{"formula": "Ge2 Hf1 Si2 Ti1", "sg": "F222", "case": "uniaxially strained by -1% along [100]", "xc": "PET-OMat-S (machine-learned potential)", "average volume per atom [A^3/atom]": 16}
{"formula": "ordered In0.25Al0.75As", "sg": "P-43m", "xc": "PET-OMAD-S (machine-learned potential)", "average volume per atom [A^3/atom]": 24}
{"formula": "BaAg3Ga4", "sg": "P4/mmm", "xc": "PET-OMat-S (machine-learned potential)", "average volume per atom [A^3/atom]": 23}
{"formula": "O2 Sn1 Zn1", "sg": "P3m1", "xc": "vdW-DF-cx", "average volume per atom [A^3/atom]": 15}
{"formula": "ZnTe (zinc telluride)", "sg": "F-43m", "xc": "Stillinger-Weber (force field)", "average volume per atom [A^3/atom]": 28, "measured": "volume = 28.08 Å³/atom (diffraction)"}
{"formula": "ZnS", "sg": "P63mc", "xc": "DFT-PBEsol", "average volume per atom [A^3/atom]": 19, "measured": "volume = 19.78 Å³/atom (16-layer polytype, diffraction)"}
{"formula": "Mo3 Nb1 S8", "sg": "Pmm2", "xc": "DFT (LDA)", "average volume per atom [A^3/atom]": 17}
{"formula": "Nb2 Ni1 Se6", "sg": "P42/mnm", "xc": "PET-OMat-S (machine-learned potential)", "average volume per atom [A^3/atom]": 22}